{"compound": "As2O3 (diarsenic trioxide)", "space_group": "Pccn", "method": "r²SCAN+rVV10", "calculated electronic band gap [eV]": 3.16, "experimental value": "As2O3 (monoclinic, P21/c): band gap = 4.0 eV"}
{"compound": "HoLaO4SiTe", "space_group": "Pbcm", "method": "DFT-HSE06", "remark": "4f levels left out", "calculated electronic band gap [eV]": 2.84}
{"compound": "CsH2RbSSe", "space_group": "P2/c", "method": "DFT-HSE06", "calculated electronic band gap [eV]": 4.18}
{"compound": "C4CoLiO4", "space_group": "P-43m", "method": "DD-r²SCANH", "calculated electronic band gap [eV]": 7.55}
{"compound": "BaBrFPbSe", "space_group": "P4/nmm", "method": "evGW0", "calculated electronic band gap [eV]": 2.01}
{"compound": "Cl8CuLi7", "space_group": "Fm-3m", "method": "DFT-HSE06", "calculated electronic band gap [eV]": 4.58}
{"compound": "Br4Cd3I4Sn2Te", "space_group": "P-3m1", "method": "G0W0 with spin-orbit coupling", "calculated electronic band gap [eV]": 1.26}
{"compound": "Ag3AsS3 (silver orthothioarsenite)", "space_group": "R3c", "method": "DFT-HSE06", "calculated electronic band gap [eV]": 1.90, "experimental value": "band gap = 2.0 eV (approximate)"}
{"compound": "GeO3Pd", "space_group": "Pnma", "method": "DFT-HSE06", "calculated electronic band gap [eV]": 2.39}
{"compound": "Hg3Cd4O6(OH)Cl", "space_group": "P21/c", "method": "G0W0 with spin-orbit coupling", "calculated electronic band gap [eV]": 2.44}
{"compound": "AlCs2In2RbSe6", "space_group": "I4/mcm", "method": "r²SCAN+rVV10", "calculated electronic band gap [eV]": 2.42}
{"compound": "N2TaY", "space_group": "Pnma", "method": "DFT-r2SCAN", "calculated electronic band gap [eV]": 0.00}
{"compound": "CuI16K7Pb4", "space_group": "Pm", "method": "HSEsol", "calculated electronic band gap [eV]": 3.28}
{"compound": "Al4As3GaP2", "space_group": "P21", "method": "DFT-HSE06", "calculated electronic band gap [eV]": 2.35}
{"compound": "CsLa2O6Pa", "space_group": "P-3m1", "method": "DFT-HSE06", "calculated electronic band gap [eV]": 4.57}
{"compound": "monoclinic gallium sesquisulfide", "space_group": "Cc", "method": "DFT-HSE06", "calculated electronic band gap [eV]": 3.06, "experimental value": "band gap = 3.05 eV (monoclinic, single crystal, 300 K, thermoreflectance)"}